DFT results

* ZrSiC2 [P63mc]: M11 calculated smallest direct gap 5.938 eV
* chalcopyrite MgSiN2 [I-42d], at 10 GPa: WC calculated smallest direct gap 3.553 eV [expt.: MgSiN2 (Pna21): smallest direct gap 6.35 eV (film, optical transmittance)]
* Rb2PBr5 [I4mm, no. 107]: PBEsol calculated smallest direct gap 2.498 eV
* In3Al2As5 [R3m]: HSE06 calculated smallest direct gap 1.013 eV
* PdS2Cl6 [P-1, no. 2], pressure: 1 GPa: EV93 calculated smallest direct gap 1.676 eV
* TeSO6 [R-3, no. 148]: GW (G0W0 from HSE06) calculated smallest direct gap 3.903 eV
* marcasite FeS2 [Pnnm], +0.75% biaxial strain in the (001) plane: mBJ calculated smallest direct gap 2.228 eV
* CaMg2As2 (calcium magnesium arsenide) [P-3m1, no. 164], with the lattice vectors of CaMg2P2: DD-PBE0 calculated smallest direct gap 2.707 eV